DFT results

crystal, space group, case, method, remark, result, experiment
PtAg5, "Pmmm, no. 47", -, PET-OMat-S (machine-learned potential), -, volume 17.3 Å³/atom, -
CuCaO2, "P4/mmm, no. 123", +2% uniaxial strain along [100], r2SCAN, without LO-TO splitting, highest zone-center phonon 626 cm-1, "CuCaO2 (infinite-layer, P4/mmm): highest zone-centre phonon 573 cm⁻¹ (film, 300 K, infrared reflectivity)"
copper aluminum ditelluride, "Pm, no. 6", at 2 GPa, MS1, -, theoretical smallest direct gap 0.839 eV, CuAlTe2 (I-42d) at ambient pressure: band gap 2.06 eV
ceria (CeO2), Fm-3m, +1% biaxial strain in the (111) plane, DD-r2SCANH, -, theoretical smallest direct gap 3.376 eV, "unstrained CeO2 (cubic fluorite, Fm-3m): smallest direct gap 3.27 eV (powder, UV-vis absorption)"
rock-salt GeS, Fm-3m, -, r2SCAN, -, volume 19.6 Å³/atom, GeS (Pnma): volume 20.48 Å³/atom (diffraction)
PbAgSeF, "P4/nmm, no. 129", -1% biaxial strain in the (001) plane, r2SCAN, -, lattice constant a 4.086 Å; lattice constant c 9.652 Å; density 8.512 g/cm³; mean distance to the nearest neighbour 2.662 Å; shortest distance from F to its first shell of neighbours 2.540 Å; longest distance from F to its first shell of neighbours 2.540 Å, -
Al2CdZn2Se6, "P1, no. 1", -, PBEsol, -, mean electronic relative permittivity 6.674; long-wavelength refractive index (mean over directions) 2.583, -
AuCs5O2Se, "P4/mmm, no. 123", -, optB88-vdW, -, theoretical smallest direct gap 1.024 eV, -
BiAgSrBa, "F-43m, no. 216", +4.5% biaxial strain in the (111) plane, r2SCAN, -, volume 37.1 Å³/atom, -
ordered Cd0.25Zn0.75Se, "Pmm2, no. 25", -, PBEsol, without LO-TO splitting, highest zone-center phonon 223 cm-1, -
BiCaPb2Br2Cl, "P4/mmm, no. 123", -, PET-OMAD-S (machine-learned potential), -, volume 33.8 Å³/atom, -
ordered Mg0.2Zn0.8S, "I-4, no. 82", -, LDA, -, electron effective mass 0.18 m_e, -
Li7O2I3, "I4/mmm, no. 139", -, r2SCAN+D4, -, hole mass (harmonic mean over directions) 2.107 m_e, -
AlGaSc3N5, "R3m, no. 160", -3% uniaxial strain along [0001], PET-OMat-S (machine-learned potential), -, "energy relative to the unstrained cell 9.586 meV/atom; uniaxial stress, positive in tension -7.383 GPa", -
lead sesquioxide, "P2_1/c, no. 14", -, PBEsol, doubtful, static dielectric constant 29.6, "static permittivity 15 (powder, 300 K, dielectric measurement)"
Ba4N2ClI, "R-3m, no. 166", -, PBEsol, -, bulk modulus 43 GPa, -
NiCr4AgS8, "F-43m, no. 216", on the lattice of AgCr4NiSe8, HSE06, doubtful, largest spin moment on one atom 3.118 μB, -
Ag2MgSiTe4, "I-4, no. 82", -, PET-MAD-S 1.6 (machine-learned potential), without LO-TO splitting, highest zone-center phonon 331 cm-1, -
AgTi2H2, "I4/mmm, no. 139", -, PBEsol+DMFT, -, largest lasting moment of a d shell in the paramagnet 0.233 μB; largest instantaneous moment of a d shell 1.660 μB; mass enhancement of the quasiparticles 1.245, -
ordered Cs0.2Rb0.8I, "Immm, no. 71", -, r2SCAN, -, volume 52.4 Å³/atom, -
HfSi2C3, P3m1, -, GLLB-SC, -, theoretical band gap 2.20 eV, -
Cd2ZrN2, P-3m1, -, r2SCAN+SOC, -, volume 14.8 Å³/atom, -
TiCu2Pt2, I4/mmm, -, HSE06, without LO-TO splitting, highest zone-center phonon 277 cm-1, -
Cu2SiS3, "Cmc2_1, no. 36", +0.75% biaxial strain in the (010) plane, r2SCAN-L, -, "energy relative to the unstrained cell 0.831 meV/atom; mean in-plane stress, positive in tension 1.099 GPa", -